According to HSE06+D3(BJ), C3H3BrN2S3 in P21/m has a calculated direct band gap of 2.358 eV.
At the rVV10 level, triclinic C₈H₁₂N₄ in P1̄, no. 2 (+2.4% [001] uniaxial strain, lateral dimensions fixed) (remark: doubtful) shows an electron band mass of 4.05 m_e.
At the r2SCAN level, Ta in R-3m shows an average volume per atom of 18.6 Å^3/atom. When Ta (P-421m) is measured, the volume is 18.34 Å³/atom (diffraction).
According to LDA, rhombohedral Hf3 S8 V1 in R3̄m, no. 166 has a spin polarization near the Fermi level of 63.60 %.
According to PBEsol, tetragonal Ba5 O1 Sb2 Se1 in P4/mmm, no. 123 has a directionally averaged hole effective mass (harmonic mean) of 0.205 m_e, a VRH shear modulus G of 21.42 GPa, a VRH Young's modulus of 54.06 GPa, a C11 of 73.18 GPa and a C12 of 20.20 GPa.
At the BEEF-vdW level, monoclinic Fe1 Mg2 N4 Ta1 in P2/m, no. 10 (remark: not the ground state) shows a mean density of states in a window of roughly ±0.4 eV centred on E_F of 0.414 states/eV per atom and a maximum atom-resolved spin moment of 0.941 μB.
According to PBEsol, Sr2Co2CP2 in C2/m has an average volume per atom of 16.9 Å^3/atom.
According to PBEsol, tetragonal Ga1 Mg3 Pt4 in P4/mmm, no. 123 has an average volume per atom of 15.2 Å^3/atom.